With PET-OMAD-S+D3(BJ) (machine-learned potential), we obtain for Si2N2O (Cmc21) (-0.5% uniaxial strain along [001]) an average volume per atom of 11.7 Å3/atom. Experiment gives unstrained Si2N2O (Cmc21) a volume of 11.76 Å³/atom (diffraction).

With DFT (PBEsol), we obtain for a 2D form of B3P2N a lattice parameter a of 5.154 angstrom, an average nearest-neighbour interatomic distance of 1.592 angstrom and a vertical distance between the top and bottom atoms of 0.000 angstrom.

Calculations on WMoAl10 (P312) (+6.75% shear strain between [11-20] and [1-100]) with EAM (force field) yield an energy relative to the unstrained structure of 5.503 meV/atom and a shearing stress (τ) of 1.500 GPa.

With DFT (PBEsol), we obtain for InP (indium phosphide) (P-6m2) an average volume per atom of 21.1 Å3/atom. Experiment gives InP (F-43m) a volume of 25.27 Å³/atom (diffraction).

With SevenNet-0 (machine-learned potential), we obtain for RuVO4 (P21/c) a compression modulus of 256 GPa.

Calculations on SbBPAs (R3m) (lattice parameters set to TlBPAs values) with r2SCAN meta-GGA yield a total density of states (TDOS) at EF of 0.366 states/eV per atom and an average Fermi velocity of 5.932 10⁵ m/s.

Calculations on Zn5CdS3Se3 (Cm) (ε_biax = -1.5% in the (001) plane) with DFT (PBEsol) yield a first-shell Zn bond distance (max.) of 2.456 angstrom and a lattice strain perpendicular to the (001) planes of 1.528 %.

Calculations on AgLi2Cl3 (Immm) with r2SCAN+D3(BJ) yield an orientationally averaged effective hole mass (harmonic average) of 1.332 m₀.

Calculations on ZrCoBi (F-43m) (+1.5% uniaxial strain along [110]) with PET-OMAD-S (machine-learned potential) yield a lowest optical-branch frequency at the BZ center (negative for an imaginary mode) of 173.6 cm⁻¹.

With r2SCAN meta-GGA, we obtain for ZnMgSiO4 (Imma) a ΔEf of -2.64 eV per atom.

Calculations on NiS (nickel(II) sulfide) (Fm-3m) with DFT (PBEsol) yield a magnetic moment of 0.00 μB per atom.

With r2SCANh, we obtain for InAs (P63mc) (on the lattice of InSb) a calculated band gap Eg of 0.24 eV. When unstrained InAs (F-43m) is measured, the band gap is 0.36 eV.

With DFT (PBE), we obtain for SiC (silicon carbide) (R3m) a ΔEf of 0.43 eV per atom. Experimentally, SiC (phase not stated) has a formation enthalpy of -65.3 kJ/mol (298 K, marked uncertain).

Calculations on a 2D form of CoBrCl (under an in-plane biaxial strain of +1.5%) with HSEsol yield an electron affinity of 4.06 eV.

With DFT (PBEsol), we obtain for Sn4Cu3Au (P2/m) (-1.5% strain applied along the [100] axis) an average volume per atom of 19.3 Å3/atom.

Calculations on Ag2CuPb (Pmn21) with r2SCAN meta-GGA yield an average volume per atom of 18.7 Å3/atom.

With r2SCAN meta-GGA, we obtain for antiperovskite Fe2Ni2N (P4/mmm) a magnetic moment of 1.36 μB per atom.

Calculations on a 2D form of FeSe (iron selenide) (uniaxial strain of +1% parallel to the shortest primitive vector) with MACE-MPA-0 (machine-learned potential) (remark: without LO-TO splitting) yield a top zone-centre optical mode of 277 cm⁻¹.

With MACE-MPA-0 (machine-learned potential), we obtain for ordered Sn0.25Si0.25Ge0.5 (R-3m) (ε_biax = +1.5% in the (0001) plane) an average volume per atom of 25.7 Å3/atom.

Calculations on TiMoB2 (I4_1md) with DFT (PBE) yield a ρ_calc of 6.641 g/cm3, an average nearest-neighbour interatomic distance of 2.093 angstrom, a lattice parameter a of 3.126 angstrom, a lattice constant c of 16.93 angstrom and a mean distance d_avg of the 7 nearest atoms from the Ti site of 2.362 angstrom.

Calculations on V2O5 (vanadium pentoxide) (Pmmn) with DFT-LDA yield a calculated band gap Eg of 1.30 eV. Measurements on it find a band gap of 2.1 eV.

Calculations on GaB4N5 (R3m) (+2% biaxial strain in the (10-10) plane) with PET-OMat-S (machine-learned potential) yield an energy relative to the unstrained structure of 12.82 meV/atom and an average in-plane stress (tensile positive) of 14.11 GPa.

Calculations on HfSiO4 (P21) with r2SCAN meta-GGA yield a calculated direct band gap of 5.284 eV.

With PET-OMAD-S (machine-learned potential), we obtain for Rb2AgInBr6 (Fm-3m) (on the lattice of Cs2AgInBr6) an isotropic aggregate VP of 2.815 km s⁻¹, a S-wave velocity of the polycrystalline material of 1.361 km s⁻¹ and a Debye temperature from elastic constants of 142.7 K.

Calculations on Sc2InGa2N5 (R-3m) with optB88-vdW (remark: doubtful: it includes the strain energy of another functional's geometry) yield a ΔEf of -0.86 eV per atom.

Calculations on Nb3Al (Fm-3m) with PET-MAD-S 1.6 (machine-learned potential) yield an average volume per atom of 17.5 Å3/atom.

Calculations on Cu2CdSnO4 (C2/m) (-2% biaxial strain in the (001) plane) with DFT (PBEsol) yield a calculated band gap Eg of 0.22 eV.

Calculations on AlSc5N6 (R3) with mBJ yield a calculated direct band gap of 2.682 eV.

Calculations on HfVN2 (P-6m2) with DFT (PBE) yield an average DOS within approximately ±0.2 eV of the Fermi level of 0.459 states/eV per atom and an average Fermi velocity of 3.179 10⁵ m/s.

With DFT (PBE), we obtain for Ti2TaBa3O9 (P4/mmm) (+1% strain applied along the [110] axis) (remark: doubtful) a largest on-site spin moment of 0.241 μ_B.

With DFT (PBE), we obtain for IrNa4O4 (I4/m) a largest on-site spin moment of 1.628 μ_B.

Calculations on Hf3CN2 (P-3m1) (+1.6% biaxial strain in the (0001) plane) with DFT (PBE) yield a lattice parameter a of 3.300 angstrom, a lattice constant c of 7.856 angstrom, a ρ_calc of 12.90 g/cm3, an average nearest-neighbour interatomic distance of 2.291 angstrom, a shortest N–X distance (X in the first shell) of 2.284 angstrom and a first-shell N bond distance (max.) of 2.353 angstrom.